Computed values

PBEsol run on Ti3AlC2 (P63/mmc), -3% biaxial strain in the (0001) plane finished: E_strained − E_unstrained = 31.30 meV per atom, average in-plane stress (tensile positive) = -13.98 GPa
SevenNet-l3i5 (machine-learned potential) run on Fe1 Se3 Th1 (Cmcm, #63) finished: lowest zone-centre optic mode frequency (negative when imaginary) = 43.93 1/cm
r²SCAN run on ScPb2NbO6 (P4/mmm) finished: density = 7.982 g/cm^3, average distance from each atom to its closest neighbor = 2.145 Å, lattice parameter a = 4.062 Å, c-axis length = 8.171 Å, average nearest-neighbor distance at the 6-coordinate Sc site = 2.066 Å
PBE0 run on cuprite Cu2O, +2.4% isotropic strain within the (110) plane finished: calculated bandgap = 2.73 eV; vs experimental value: unstrained Cu2O (cuprite, Pn-3m): band gap = 2.17 eV
PBEsol run on Ga1 In1 N1 Sb1 (Pmm2, #25) (remark: without LO-TO splitting) finished: ω_max(Γ) = 539 1/cm
PBEsol run on GaAl7 (Cmmm) finished: lattice parameter b = 11.37 Å, density = 3.277 g/cm^3
LDA run on ZrZn3 (C2/m), on the lattice of ZrAl3 finished: DOS within ~0.2 eV of E_F = 0.725 states/eV per atom
PBEsol run on Ni2In2SnSb (P-4m2) finished: formation energy per atom = -0.19 eV atom⁻¹
HSE06@PBE run on hawleyite (CdS) finished: calculated bandgap = 2.03 eV; vs experimental value: band gap = 2.4 eV (sphalerite)
PET-MAD-S 1.6 (machine-learned potential) run on Cs2PtCl3F3 (Fmm2) finished: cell volume per atom = 26.0 A^3/atom
PBE run on Mg1 O6 Zn5 (Cm, #8), -2.4% isotropic strain within the (001) plane finished: lattice parameter a = 16.65 Å, lattice parameter b = 3.215 Å, c-axis length = 5.397 Å, density = 5.140 g/cm^3, average distance from each atom to its closest neighbor = 1.979 Å, distance from zinc to the closest atom in its first coordination shell = 1.982 Å
GFN1-xTB (tight binding) run on zinc-blende InP (F-43m) finished: arithmetic mean of the Voigt and Reuss shear moduli = 26.09 GPa, VRH Young's modulus = 69.38 GPa, C11 = 91.37 GPa, C12 = 56.15 GPa, C44 = 33.96 GPa; vs experimental value: shear modulus = 33 GPa, Young's modulus = 89 GPa, C11 = 102.2 GPa (zinc-blende, single crystal, 298 K, average of three measurements, ultrasound velocity), C12 = 57.6 GPa (cubic ZnS structure), C44 = 45.6 GPa (298 K)
MACE-MPA-0 (machine-learned potential) run on O3 Rb1 Ta1 (Amm2, #38) finished: cell volume per atom = 13.8 A^3/atom; vs experimental value: O3 Rb1 Ta1 (C2/m): volume = 16.53 Å³/atom (diffraction)
PBEsol run on B8 Co1 Fe5 Ni2 (Pm, #6), +2% [100] uniaxial strain, lateral dimensions fixed finished: magnetization M = 0.24 μB per atom
PBE run on Bi1 Cl2 N2 Sb1 (Cmmm, #65), 4.5 GPa finished: cell volume per atom = 19.1 A^3/atom
r²SCAN run on Ge2Sb2S5 (Cm) finished: calculated bandgap = 0.25 eV
EAM (force field) run on hcp Ru (P63/mmc, #194), under +2.25% shear between [0001] and [1-100] finished: E_strained − E_unstrained = 4.268 meV per atom, shear stress τ = 4.497 GPa
SevenNet-l3i5 (machine-learned potential) run on BaMnCu2 (P4/mmm) finished: lowest zone-centre optic mode frequency (negative when imaginary) = 81.99 1/cm
PBEsol run on Co1 Fe1 Li2 O4 (C2/m, #12) finished: B_0 = 130 GPa
PET-OMAD-S (machine-learned potential) run on ordered WSe1.5S0.5 (Pm, #6) (remark: doubtful: it includes the strain energy of another functional's geometry) finished: energy relative to the Cm ordering = 1.606 meV per atom
PET-OMAD-S (machine-learned potential) run on C6 Si3 Ta2 V1 (P3m1, #156) finished: formation energy per atom = 0.03 eV atom⁻¹
PBEsol run on In2 S2 Te1 (I41md, #109) finished: formation energy per atom = -0.46 eV atom⁻¹
PET-MAD-S 1.6 (machine-learned potential) run on Al3 As2 Sb1 (I-4m2, #119) finished: lowest zone-centre optic mode frequency (negative when imaginary) = 75.16 1/cm
LDA run on Bi2 Co1 Ge1 O6 (R3, #146), (0001) plane strained biaxially by -2.25%, remaining dimensions unchanged finished: DOS within ~0.2 eV of E_F = 0.626 states/eV per atom, electron spin polarization in an energy window around E_F = -94.74 %, largest local spin magnetic moment μ_spin = 2.464 Bohr magnetons, E_strained − E_unstrained = 16.62 meV per atom, average in-plane stress (tensile positive) = -10.25 GPa